First-principles data

Crystal & System & Theory & Cell volume per atom [Å3/atom] & experimental value \\
\hline
tetragonal zinc difluoride & P = 9 GPa & MS2 & 10.9 & ZnF2 (P42/mnm) at ambient pressure: volume 11.56 Å³/atom (293 K, diffraction) \\